The (112) surface of NbGa3 (I4/mmm) was studied in r2SCAN meta-GGA, where its E_ad of F using r²SCAN equals -1.354 eV.

the MnFe4 (113) surface (Fmmm) was studied in r2SCAN meta-GGA, where its workfunction equals 4.31 eV.

A neutral iron-site vacancy in Fe5Ir3 (Cmmm) (Fe-rich) was studied in r2SCAN meta-GGA, where its defect formation enthalpy ΔH_f equals 1.59 eV.

Within r2SCAN meta-GGA, BiInTe (P-3m1) is found to have an E_form of -0.30 eV per atom.

Within HSE06 hybrid DFT, KLaS2 (potassium lanthanum sulfide) (R-3m) is found to have a calculated energy band gap of 3.53 eV. Measurements on KLaS2 (R-3m) find a band gap of 3.82 eV (doped, band edge in photoluminescence excitation).

Cu2ZnSiTe2S2 (Fmm2) was studied in r2SCAN+rVV10, where its shear modulus equals 31 GPa and its Young's modulus equals 80 GPa.

Within TASK, KTiTaO5 (Pnma) is found to have a calculated energy band gap of 4.04 eV.

Within HSE06 hybrid DFT, X1-LSO is found to have a calculated lowest direct bandgap of 6.71 eV. Measurements on Lu2SiO5 (C2/c) find an optical gap of 6.6 eV (8 K).